Simulation summary

monoclinic TiNiAl6 (C2, No. 5), -1.6% uniaxial strain along [100] / r²SCAN / volume per atom 14.6 Å^3/atom
rhombohedral Fe2Co2Pd3 (R3m, No. 160) / GGA-PBEsol / volume per atom 12.7 Å^3/atom
hexagonal YAuPb (P63/mmc, No. 194) / r2SCAN+rVV10 / volume per atom 24.2 Å^3/atom [measured: YAuPb (F-43m): volume 25.39 Å³/atom (diffraction)]
KNa2YCl6 (R3), -1.5% biaxial strain in the (0001) plane / MACE-MPA-0 (machine-learned potential) / volume per atom 29.2 Å^3/atom
tetragonal Ba5Se4Te (I4/m, No. 87) / LDA / volume per atom 35.3 Å^3/atom
tetragonal Pt5GaAs (P4/mmm, No. 123) / GGA-PBEsol / volume per atom 15.6 Å^3/atom
Ba6Au3Sb2As (C2/m), Immm order / GGA-PBEsol / volume per atom 32.1 Å^3/atom
SrAg2SiTe4 (I222) / SOGGA / volume per atom 28.6 Å^3/atom
MoFe3 (Pm-3m) / MACE-MPA-0 (machine-learned potential) / volume per atom 11.6 Å^3/atom
tetragonal FePdSb (P4/nmm, No. 129) / GGA-PBEsol / volume per atom 16.3 Å^3/atom
orthorhombic Ta3W13 (Amm2, No. 38) / r²SCAN / volume per atom 16.3 Å^3/atom
MnHgF2 (C2/m), +3% biaxial strain in the (001) plane / GGA-PBEsol / volume per atom 18.9 Å^3/atom
trigonal Fe2O (P-3m1, No. 164) / GGA-PBEsol / volume per atom 10.2 Å^3/atom
hexagonal TiCu2Al (P63/mmc, No. 194) / r²SCAN / volume per atom 13.9 Å^3/atom [measured: TiCu2Al (Fm-3m): volume 13.66 Å³/atom (diffraction)]
hexagonal Zr3ReAl3Si2 (P-62m, No. 189), +3% uniaxial strain along [0001] / HSE06 / volume per atom 17.4 Å^3/atom
tetragonal CaTa7O9 (P4/mmm, No. 123) / OFR2 / volume per atom 12.4 Å^3/atom